rock-salt sodium fluoride (Fm-3m, No. 225)
functional: PW91
calculated band gap: 6.38 eV
measured: band gap 11.5 eV (approximate)

germanium carbide (GeC) (R-3m, No. 166), +2.4% biaxial strain parallel to (0001)
functional: HSE06@PBE
calculated band gap: 1.41 eV

rock-salt CaO (Fm-3m), +1.2% biaxial strain in the (001) plane
functional: GW (G0W0@LDA)
calculated band gap: 6.10 eV
measured: unstrained CaO (rock-salt, Fm-3m): band gap 7.09 eV

TiTaC2 (P4/mmm, No. 123)
functional: GGA-PBE
calculated band gap: 0.00 eV

cubic barium dichloride (Fm-3m, No. 225)
functional: GW (G0W0@LDA)
calculated band gap: 7.83 eV

disodium telluride (Na2Te) (Fm-3m, No. 225), at a pressure of 2 GPa
functional: GW (G0W0@LDA)
calculated band gap: 3.62 eV

Ni3InN (Pm-3m), on the lattice of Ni3CdN
functional: GGA-PBEsol
calculated band gap: 0.00 eV

1T-stannic sulfide, at a pressure of 4.5 GPa
functional: HSE06@PBE
calculated band gap: 1.60 eV
measured: SnS2 (2H polytype, hexagonal layered, P-3m1) at ambient pressure: band gap 2.25 eV (single crystal, 300 K, FTIR optical absorption)